Calculated properties

MgAg2SnSe4 in I-42m, +1% biaxial strain in the (100) plane by HSE06 => lowest zone-center optical phonon frequency (negative if imaginary) 38.39 1/cm
monoclinic CoSiZn in No. 11, lattice fixed to that of CoAlSi by PBEsol (remark: without LO-TO splitting) => highest phonon wavenumber at q = 0 (without LO–TO splitting) 446 1/cm
ScMoV4 in F-43m, on the lattice of ScMoCr4 by HISS (remark: without LO-TO splitting) => highest phonon wavenumber at q = 0 (without LO–TO splitting) 350 1/cm
Pt2CuAl in Pmmm by PBEsol => density of states N(E) averaged over approximately EF ± 0.2 eV 0.241 states/eV per atom, mean Fermi speed 8.393 10⁵ m/s, G_Hill 83.91 GPa, modulus of elasticity (Hill average) 223.4 GPa, Drude ħω_p (rms average over x, y and z) 6.276 eV, product of resistivity and electron mean free path, averaged over directions 11.91 10⁻¹⁶ Ω m²
rhombohedral Hg5S2SeTe2 in No. 160 by PET-OMat-S (machine-learned potential) => G_Hill 14.03 GPa, modulus of elasticity (Hill average) 37.61 GPa, elastic constant C11 57.58 GPa, elastic constant C12 31.50 GPa, elastic constant C13 26.72 GPa, elastic constant C33 69.19 GPa
tetragonal Au2CaO4 in No. 88 by PET-OMat-S (machine-learned potential) => lattice thermal conductivity at 300 K, averaged over x, y and z 7.817 W m⁻¹ K⁻¹, phonon thermal conductivity κph in the plane normal to c at 300 K 7.861 W m⁻¹ K⁻¹, κL,c(300 K) 7.730 W m⁻¹ K⁻¹, orientation-averaged phonon thermal conductivity at 300 K for isotopically pure material 7.840 W m⁻¹ K⁻¹
monoclinic BeCdHgTe3 in No. 8 by PBEsol => harmonic mean of the directional hole effective masses 0.159 m_e, G_Hill 19.42 GPa, modulus of elasticity (Hill average) 51.14 GPa, Poisson's ratio from the Hill-averaged bulk and shear moduli 0.317, longitudinal sound velocity vl (polycrystalline) 3.315 km/s
cubic Ag3KSe4Zr in No. 215, uniaxial strain ε = +0.8% along [110] by TASK => calculated lowest direct band-gap energy E_dir 3.105 eV
rhombohedral Al3ZnZr2 in No. 166 by PBEsol => calculated E_gap 0.0 eV
ZrTiCl5F in I4mm by PBEsol (remark: not the ground state) => heat of formation -1.9 eV/atom
MgHgGe2As4 in I-4, +1.2% uniaxial strain along [001] by LDA => calculated E_gap 0.0 eV
BaMn2Bi2 in I4/mmm, at 0.5 GPa by optB86b-vdW => largest atomic spin magnetic moment 3.674 μ_B [expt.: BaMn2Bi2 (ThCr2Si2-type, I4/mmm) at ambient pressure: ordered moment 3.83 μB (single crystal, for Mn, 4 K, single-crystal neutron diffraction)]
orthorhombic BaCdCu2O4 in No. 65 by LDA (remark: doubtful: it includes the strain energy of another functional's geometry) => heat of formation -1.4 eV/atom
tetragonal AlIn4P5 in No. 119 by WC => CBM effective mass 0.09 m_e
Ru2CO in R3m by PBEsol => cell volume per atom 10 Å³ per atom
rhombohedral AuCs3SSe in No. 161 by HLE16 => mean high-frequency relative permittivity 2.894, long-wavelength refractive index n∞ averaged over polarisation directions 1.701, signed birefringence (nε − nω) 0.215
triclinic Ag2BiBr4Cl2Na in No. 1 by PBEsol => heat of formation -0.9 eV/atom
rhombohedral CuSn in No. 166 by r2SCAN => basal-plane ρλ 6.723 10⁻¹⁶ Ω m², ρ × λ parallel to the c axis 11.19 10⁻¹⁶ Ω m², total energy with respect to the P63/mmc structure 201.2 meV/atom
rhombohedral AlO3Ti in No. 148, +1% biaxial strain parallel to (0001) by AM05 => magnetic moment 0.2 Bohr magnetons per atom
orthorhombic Al2BiO8Sb in No. 71 by MACE-MPA-0 (machine-learned potential) => heat of formation -2.0 eV/atom
trigonal Bi2O6Sr in No. 162, +1.5% biaxial strain parallel to (10-10) by PET-MAD-S 1.6 (machine-learned potential) => E(ε) − E(0) 3.085 meV/atom, mean biaxial stress (tension positive) 2.002 GPa
hexagonal BrCl2Rb in No. 194 by r2SCAN (remark: without LO-TO splitting) => highest phonon wavenumber at q = 0 (without LO–TO splitting) 298 1/cm
TaNO in I41md, -0.75% biaxial strain in the (001) plane by r2SCAN => calculated E_gap 2.0 eV [expt.: unstrained TaNO (P21/c): band gap 2.5 eV]
tetragonal LaRhSi in No. 129 by BEEF-vdW => density of states N(E) averaged over approximately EF ± 0.2 eV 0.900 states/eV per atom
cubic Cr2Rh in No. 227 by rev-vdW-DF2 => cell volume per atom 12 Å³ per atom
beta-WB in Cmcm by PET-MAD-S 1.6 (machine-learned potential) => cell volume per atom 10 Å³ per atom [expt.: WB (I41/amd): volume 10.27 Å³/atom (diffraction)]
orthorhombic InZr5 in No. 65 by HSE06 (remark: without LO-TO splitting) => highest phonon wavenumber at q = 0 (without LO–TO splitting) 189 1/cm
orthorhombic CuHf4Li in No. 65 by PET-OMat-S (machine-learned potential) => heat of formation 0.0 eV/atom
tetragonal AgCuIn2S4 in No. 82 by HSE06 => calculated lowest direct band-gap energy E_dir 1.318 eV
rhombohedral cobalt monoaluminide (CoAl) in No. 166 by TM => cell volume per atom 11 Å³ per atom
monoclinic AsLi4P3Zn4 in No. 8 by MACE-MPA-0+D3(BJ) (machine-learned potential) => cell volume per atom 15 Å³ per atom
rhombohedral Sc2Se2Te in No. 160 by rVV10 => elastic constant C13 15.17 GPa, elastic constant C33 49.91 GPa, elastic constant C44 12.05 GPa, Poisson's ratio from the Hill-averaged bulk and shear moduli 0.258